First-principles data

Compound & Space group & Case & Method & Remark & Result & lab value \\
\hline
LiGaS$_2$ & No. 164 & (0001) plane strained biaxially by -3% & GLLB-SC & - & calculated band gap E$_g$ 2.36 eV & unstrained LiGaS2 (orthorhombic Pna21): band gap 4.15 eV (single crystal, optical absorption) \\
Pb2HfRuO6 & C2/m & - & SevenNet-0 (machine-learned potential) & - & heat of formation -1.77 eV atom⁻¹ & - \\
Ta$_5$TiC$_6$ & No. 12 & (001) plane strained biaxially by +2.4% & LDA & - & density of states within about 0.4 eV of the Fermi energy 0.317 states/eV per atom & - \\
PdTe$_2$ & No. 164 & - & PBE+D3(BJ) & - & heat of formation -0.35 eV atom⁻¹ & formation enthalpy -75.75 kJ/mol, or -0.2617 eV/atom (298.15 K, solution calorimetry) \\
zinc-blende Si$_{0.5}$Ge$_{0.5}$ & - & (001) plane strained biaxially by -2.25% & PBE & - & lowest zone-center optical phonon frequency (negative if imaginary) 409.5 cm-1 & - \\
Ti3Se2O4 & C2 & +3% biaxial strain in the (001) plane, other dimensions held & PBE & - & calculated band gap E$_g$ 1.35 eV & - \\
MgZnH$_3$F & No. 38 & - & r2SCAN & - & conduction-band effective mass 0.42 mₑ & - \\
Ni$_3$O$_4$ spinel & - & - & PBEsol & - & unit-cell edge length a 8.012 angstrom; theoretical density 6.201 g/cm^3; average nearest-neighbor distance 1.891 angstrom & - \\
ordered PbS$_{0.5}$Se$_{0.5}$ & No. 12 & - & r2SCAN & doubtful & conduction-band effective mass 0.16 mₑ & - \\
Cd2ZnCl6 & - & sheet & r²SCAN+D3(BJ) & - & E$_{vac}$ − E$_{CBM}$ 3.08 eV & - \\
ordered Hf$_{0.5}$Ti$_{0.5}$MoO$_4$ & No. 10 & +1% strain applied along the [001] axis & r2SCAN & - & net spin moment 0.33 μB per atom & - \\
Eu$_2$PtCu$_2$Si$_5$ & No. 72 & - & PBE+U & - & heat of formation -0.48 eV atom⁻¹ & - \\
ordered Sn$_{0.5}$Ge$_{0.5}$Si$_2$N$_4$ & No. 6 & +1.5% strain applied along the [001] axis & PBEsol & - & elastic strain energy 1.465 meV per atom; σ$_{uniaxial}$ (tensile > 0) 2.946 GPa & - \\
ZrTaC$_2$ & No. 123 & - & revPBE & - & density of states within about 0.2 eV of the Fermi energy 0.287 states/eV per atom; average Fermi velocity 7.447 10⁵ m/s & - \\
CuGaS$_2$ & No. 38 & - & PBEsol & - & ΔE relative to the I$\bar{4}$2d configuration 89.33 meV per atom & - \\
CaMnBi2 & I-4m2 & +4.5% uniaxial strain along [100], other dimensions held & PBE & - & net spin moment 0.00 μB per atom & - \\
NbWTa$_2$Se$_8$ & No. 156 & at 6 GPa & PBE+D3(BJ) & - & density of states within about 0.4 eV of the Fermi energy 0.523 states/eV per atom & - \\
HfTa3C2N2 & P3m1 & - & PBE & - & volume 11.7 Å³ per atom & - \\
HfSnS$_4$ & No. 164 & - & PW91 & - & calculated E$_g$^dir 1.601 eV & - \\
Sr$_2$TiFeO$_6$ & No. 225 & - & PBEsol & doubtful & density of states within about 0.2 eV of the Fermi energy 0.328 states/eV per atom; spin polarisation near the Fermi level -99.27 %; maximum spin magnetic moment on a single atom 1.633 μB & - \\
ScPb$_2$NbO$_6$ & No. 25 & +1.6% strain applied along the [010] axis & TPSS & doubtful & conduction-band effective mass 0.84 mₑ & - \\
beta-Sn$_3$N$_4$ & - & - & PBE+D3(BJ) & doubtful: it includes the strain energy of another functional's geometry & heat of formation 0.23 eV atom⁻¹ & - \\
B2 IrAl & Pm-3m & - & PET-OMat-S (machine-learned potential) & - & volume 13.7 Å³ per atom & - \\
ordered Cd$_{0.5}$Zn$_{0.5}$Se & No. 156 & - & r2SCAN & - & theoretical density 5.406 g/cm^3; average nearest-neighbor distance 2.508 angstrom; unit-cell edge length a 4.157 angstrom; unit-cell parameter c 6.892 angstrom; average of the 4 shortest interatomic distances from the Se site 2.562 angstrom & - \\
Li2CuSb & F-43m & - & PBEsol & - & theoretical density 5.405 g/cm^3; average nearest-neighbor distance 2.709 angstrom; unit-cell edge length a 6.255 angstrom; average of the 8 shortest interatomic distances from the Cu site 2.709 angstrom & - \\
HfSnSeSTe2 & - & sheet & PBEsol & doubtful & workfunction 5.45 eV & - \\
Ni2GeSi & Pmc21 & - & PET-MAD-S 1.6 (machine-learned potential) & - & volume 12.6 Å³ per atom & - \\
NaCrO$_2$ & No. 12 & +3% strain applied along the [001] axis & r2SCAN & - & hole effective mass (harmonic mean over directions) 2.544 mₑ; maximum spin magnetic moment on a single atom 2.816 μB & - \\
Mn & No. 69 & - & LDA (VWN) & - & density of states within about 0.4 eV of the Fermi energy 1.849 states/eV per atom; maximum spin magnetic moment on a single atom 1.123 μB & Mn (I-43m): ordered moment 0.6 μB (for Mn) \\
ZrS$_2$ & - & ultrathin sheet & LDA & - & E$_{vac}$ − E$_{CBM}$ 5.47 eV & - \\
YBiH2O4 & Pm & - & r2SCAN & doubtful & hole effective mass (harmonic mean over directions) 1.677 mₑ & - \\
Re$_3$Fe$_3$Pt$_2$ & No. 38 & - & r2SCAN & - & density of states within about 0.2 eV of the Fermi energy 0.790 states/eV per atom; spin polarisation near the Fermi level -7.28 %; maximum spin magnetic moment on a single atom 2.558 μB & - \\